Calculated properties

Task: estimate the DFT-r2SCAN result for La2PtH4O2 (Cmce).
Answer: net spin moment 0.0 μB per atom

Q: What does DFT-PBE give for alpha-magnesium hydride?
A: The net spin moment is 0.0 μB per atom.

Q: What does DFT-HSE06 give for Br₆RhSnTl (R3, rhombohedral)?
A: The calculated bandgap energy is 2.2 eV.

Q: What does DFT-r2SCAN give for Nb2Ru3SnGe (R3m)?
A: The atomic volume is 17 Å^3/atom.

Task: estimate the DFT-r2SCAN result for F₆KMoTl₂ (Fm-3m, cubic).
Answer: calculated bandgap energy 1.1 eV

Q: What does DFT-PBE give for silver?
A: The atomic volume is 18 Å^3/atom.
As measured, it has a volume of 17.06 Å³/atom (diffraction).

Q: What does DFT-r2SCAN give for KORb (P4/nmm, tetragonal)?
A: The enthalpy of formation is -1.1 eV/atom.

Task: estimate the DFT-r2SCAN result for AlLuZn (P6₃mc, hexagonal).
Answer: net spin moment 0.0 μB per atom

Q: What does DFT (LDA) give for manganese oxyhydroxide (Cm, monoclinic)?
A: The calculated bandgap energy is 0.4 eV.

Q: What does r²SCAN+U give for CrO₄Rb₃ (P2₁, monoclinic)?
A: The atomic volume is 20 Å^3/atom.

Task: estimate the DFT-r2SCAN result for O₄SbTa (C2/c, monoclinic).
Answer: enthalpy of formation -2.4 eV/atom

Task: estimate the HSEsol result for Cd₂GaNaTe₄ (I-4m2, tetragonal).
Answer: mass density 5.28 g/cm^3 and energy above the lowest-energy combination of other phases 159 meV atom⁻¹

Q: What does DFT-HSE06 give for bismuth dioxide (C2/c, monoclinic)?
A: The calculated bandgap energy is 1.7 eV.
As measured, it has an optical gap of 2.0 eV (at an unstated temperature).

Q: What does DFT-r2SCAN give for INa₂Ni₂O₄ (Cm, monoclinic) (remark: the magnetic order is undecided)?
A: The net spin moment is 0.0 μB per atom.

Task: estimate the DFT (LDA) result for calcium pentafluoroaluminate (Pnma, orthorhombic) (compare: mixture).
Answer: LDA equilibrium volume 12.48 Å^3/atom and LDA formation energy -3.981 eV/atom
Experiment gives CaAlF5 (C2/c) a volume of 13.09 Å³/atom (diffraction).

Q: What does r²SCANh give for LiNSeTh (R-3m, rhombohedral)?
A: The calculated bandgap energy is 2.7 eV.

Task: estimate the DFT-r2SCAN result for Bi₃K₂Pb (R-3m, rhombohedral).
Answer: enthalpy of formation -0.4 eV/atom

Q: What does DFT-r2SCAN give for WC-type niobium nitride?
A: The incompressibility is 332 GPa.
When NbN (hexagonal epsilon-NbN, P63/mmc) is measured, the bulk modulus is 360 GPa (powder, synchrotron XRD in diamond-anvil cell).

Task: estimate the DFT-r2SCAN result for In₂K₃Pt₄ (Imma, orthorhombic).
Answer: net spin moment 0.0 μB per atom

Q: What does r²SCAN+rVV10 give for Au₃CsS₂ (Cmcm, orthorhombic)?
A: The atomic volume is 28 Å^3/atom.
Measurements on Au3CsS2 (P-3m1) find a volume of 28.11 Å³/atom (diffraction).

Q: What does DFT-r2SCAN give for Ag₃F₁₃Rb₃ (C2/m, monoclinic)?
A: The mass density is 4.12 g/cm^3, the energy above the lowest-energy combination of other phases is 29 meV atom⁻¹ and the cohesive energy (E_coh) is 2.98 eV/atom.

Q: What does DFT-r2SCAN give for CrLiSe₂ (P-3m1, trigonal)?
A: The spin polarisation of the current along its most favourable direction is 0.0 %, the largest altermagnetic splitting between spin-up and spin-down bands is 0.00 eV and the mean altermagnetic spin-splitting energy ⟨ΔE⟩ is 0.000 eV.

Task: estimate the DFT-r2SCAN result for LaSeS (C2/m).
Answer: mass density 4.93 g/cm^3, energy above the lowest-energy combination of other phases 19 meV atom⁻¹ and cohesive energy (E_coh) 5.22 eV/atom

Q: What does DFT-r2SCAN give for Ni₃SiTa₂ (P6₃/mmc, hexagonal)?
A: The net spin moment is 0.5 μB per atom.

Task: estimate the DFT-r2SCAN result for Pu2C3-type lutetium sesquicarbide.
Answer: enthalpy of formation -0.4 eV/atom

Task: estimate the DFT-r2SCAN result for rubidium tetrabromoaurate (P2₁/c, monoclinic).
Answer: mass density 4.80 g/cm^3, energy above the lowest-energy combination of other phases -30 meV atom⁻¹ and cohesive energy (E_coh) 2.47 eV/atom
In the lab, RbAuBr4 (phase not stated) shows a density of 4.92 g/cm³ (pycnometry).

Q: What does r²SCAN+U+rVV10 give for Cl₅CoRb₃ (P222₁, orthorhombic)?
A: The mass density is 3.22 g/cm^3 and the energy above the lowest-energy combination of other phases is 63 meV atom⁻¹.

Q: What does r²SCAN+U give for MgNiO₂ (R-3m, rhombohedral)?
A: The isochoric temperature derivative of pressure at room temperature from r2SCAN with a Hubbard U correction is 5.44 MPa/K.

Q: What does r²SCAN linear response give for chromium(III) oxide (R32, rhombohedral) (transition: Néel)?
A: The molecular-field Néel point from a linear-response calculation is 739 K, the linear-response Curie–Weiss temperature ΘCW is -400 K, the spin-wave bandwidth (linear response) is 192 meV and the spin-wave velocity vsw from linear-response theory is 17.5 km s⁻¹.
Measurements on Cr2O3 (Al2O3 type, R-3c) find a Curie-Weiss temperature of -485 K.

Q: What does PBEsol+DMFT at 600 K give for CaMn7O12 (Im-3) (double counting: following, kelvin: 600)?
A: The spectral weight on magnetic ions normalised to the total at the poorer edge of the DMFT energy gap, assigned 0 if there is no gap or a broad band sets it is 0.0 % and the average long-lived magnetic moment of the Mn atoms from DMFT is 3.7 μB.

Q: What does DFT-r2SCAN give for BGeSc₃ (Cmmm, orthorhombic)?
A: The atomic volume is 18 Å^3/atom.

Q: What does PBE against the same structure give for B20 rhodium silicide (compare: structure)?
A: The PBE energy relative to the lower-energy structure reported in the trial is 28 meV atom⁻¹.